DFT results

DFT-LDA gives Li2TaNbN4 in C2/m a computed E<sub>g</sub> of 0.91 eV.
r²SCAN+D3(BJ)-ATM+SOC gives Sb4Se3Te3 in C2/m (at 6 GPa) an atomic volume of 26.9 A^3/atom.
r²SCAN+rVV10 gives Re2O4Cl5 in P1 (remark: doubtful) a hole eff. mass (directional harmonic avg.) of 5.496 m₀.
In experiments on Co0.5Mn0.5B (alloy, Pnma), the saturation moment per atom is 0.4245 μB (VSM). r2SCAN meta-GGA predicts that MnCoB2 in I-4m2 has a net magnetic moment μ of 0.51 Bohr magnetons per atom.
Stillinger-Weber (force field) predicts that Cd2ZnSeTe2 in P3m1 (remark: without LO-TO splitting) has a maximum zone-center phonon frequency (no LO-TO splitting) of 269 cm^-1.
r2SCAN meta-GGA predicts that orthorhombic HfTi<sub>3</sub>O<sub>8</sub> in Cmmm (constrained to the HfZr<sub>3</sub>O<sub>8</sub> lattice) has an avg. NN distance r<sub>NN</sub> of 2.181 angstrom and a Ti-site bond length averaged over the 8 nearest neighbours of 2.188 angstrom.
PET-OMat-S (machine-learned potential) gives orthorhombic VO<sub>2</sub> in Pmc2<sub>1</sub> (+4.5% (001) biaxial strain, out-of-plane dimension fixed) (remark: not the ground state) an E(ε) − E(0) of 51.03 meV/atom and a mean in-plane stress (negative in compression) of 14.68 GPa.
MACE-MPA-0 (machine-learned potential) gives In3GaN4 in P-43m a ΔH<sub>f</sub> of -0.07 eV/atom.
PET-OMAD-S (machine-learned potential) predicts that Ga3InN4 in P-43m has a bulk modulus B<sub>0</sub> of 165 GPa.
DFT-LDA predicts that trigonal Ge<sub>2</sub>Si in P3m1 has a computed minimum direct band gap of 0.900 eV.
mBJ predicts that tetragonal PbTiO3 in P4mm (at 5 GPa) has a computed E<sub>g</sub> of 2.11 eV.
PET-MAD-S 1.6 (machine-learned potential) gives Ga2Al2N3Sb in Pm an atomic volume of 15.5 A^3/atom.
GGA-PBE predicts that cubic Sr<sub>2</sub>CuWS<sub>6</sub> in Fm-3m has an a of 9.543 angstrom, a mass density of 4.700 g cm⁻³ and an avg. NN distance r<sub>NN</sub> of 2.578 angstrom.
MACE-MPA-0 (machine-learned potential) predicts that tetragonal Fe<sub>2</sub>Ni in I4/mmm has an atomic volume of 11.6 A^3/atom.
WC gives 4H-Ge in P63/mmc (+1.12% shear strain between [1-100] and [0001]) a computed E<sub>g</sub> of 0.00 eV.
GGA-PBEsol gives monoclinic Hf<sub>2</sub>TiVO<sub>8</sub> in Cm a ΔH<sub>f</sub> of -3.16 eV/atom.